Computed values

r2SCAN+rVV10 run on full-Heusler Co2FeGe finished: maximum on-site magnetic moment = 3.11 μB, Js = 1.52 T, abs(P(EF)) = 100 %, energy by which FM order is favored over the best competing order = 179 meV per magnetic atom; vs expt.: saturation moment per atom = 1.42 μB (polycrystal, saturation magnetisation at 5 K)